Crystal  Space group  Case  Functional  Remark  Result  measured
TaMoS₃Se  P3m1  neutral Mo-site vacancy (V_Mo), 24-atom cell, from the pure elements  PET-OMat-S (machine-learned potential)  doubtful: it includes the strain energy of another functional's geometry  formation enthalpy 5.33 eV  -
NiAs-type AlP  P63/mmc  As substituting for P, under -0.5% of biaxial strain in the (0001) plane, 1 in 36  r2SCAN  doubtful  DOS within ~0.4 eV of E_F 0.133 states/eV per atom  -
LiHg₃  -  (0001)-oriented film, about 7 Å thick  WC  doubtful  DOS within ~0.2 eV of E_F 0.436 states/eV per atom  -
3R-GaSe  -  ultrathin sheet, 3 layers  r²SCAN+D4  -  calculated direct gap E_g,dir 1.824 eV  GaSe (R3m): band gap 3.5 eV (film, doped, 1 layer, 77 K, Scanning tunnelling spectroscopy)
HfZrO4  I41/a  (110) surface, 3.6 Å film  PBEsol  -  mean nearest-neighbour distance 1.980 Å; slab thickness d between the centres of the outermost atoms 1.921 Å; shortest interatomic contact 1.977 Å  -
NbW₂MoSi₈  Cmmm  -  PBEsol  -  min. optical phonon freq. at Γ (imag. as negative) 111.6 cm^-1  -
Co₂Pd  -  (110)-oriented film, about 7 Å thick ({100} on the underlying cubic axes), with Ag for the outermost Pd  PBE  -  net spin moment 1.24 Bohr magnetons per atom  -
ordered Hf₀.₂Zr₀.₈N  I4/m  -  PET-OMat-S (machine-learned potential)  without LO-TO splitting  top zone-centre optical mode 480 cm^-1  -
Bi₂Se₃  -  Cl substituting for Se (Cl_Se) (6-fold site) in a sheet, under +1% of biaxial strain in its plane, 8.33% Cl  PBEsol  -  E_vac − E_F 4.65 eV  -
ordered Sn₀.₅Si₀.₅O₂  Cmmm  (010) surface, 12.9 Å film  HSE06@PBE  -  calculated band-gap energy 3.25 eV  -
FeNi₄  I4/m  -  PBE  -  a-axis lattice constant 5.593 Å; unit-cell edge length c 3.538 Å  -
orthorhombic BaCl₂  -  (010) surface, 9.4 Å film  PBEsol  -  VBM depth below vacuum 6.67 eV  -
cubic BP  -  -  PBEsol  -  calculated band-gap energy 1.11 eV  band gap 2.0 eV (298 K)
Ni₃Ru₅Ge₂Si₂  Pm  -  MACE-MPA-0 (machine-learned potential)  -  incompressibility 210 GPa  -
GaAl₂P₃  Imm2  (010) surface, 11.6 Å film  PET-OMat-S (machine-learned potential)  -  surface energy per unit area 0.92 J/m^2  -
Ru  -  (111) film, about 13 Å thick, with Rh for the outermost Ru  PBEsol  -  E_vac − E_F 4.94 eV  -
ordered Al₀.₇₅Ga₀.₂₅P  P-43m  -  PBEsol  -  effective mass of electrons 0.40 mₑ  -
MnP-type PtSi  -  (001) surface, 11.8 Å film  PBEsol  -  E_vac − E_F 4.77 eV  PtSi (Pnma): work function 5.4 eV (300 K)
Ti₂GeSiO₈  C2  -  r2SCAN  -  E_f -2.78 eV/atom  -
AgTiGe  -  (10-10)-oriented film, about 12 Å thick (on the ordered crystal's own axes)  WC  -  E_vac − E_F 3.63 eV  -
wurtzite LiBr  P63mc  (10-10) surface, 3.6 Å film  PBE  -  CBM depth below vacuum 1.89 eV  -
wulfenite (PbMoO4)  I41/a  (001) surface, 12.0 Å film  r²SCAN+rVV10  -  surface energy per unit area 0.47 J/m^2  -
Cr₃Te  Fm-3m  (110) surface, 8.3 Å film  LDA  -  surface energy per unit area 1.29 J/m^2  -
monoclinic AlNbO₄  C2/m  (100) surface, 5.8 Å film  PBEsol  -  CBM depth below vacuum 3.89 eV  -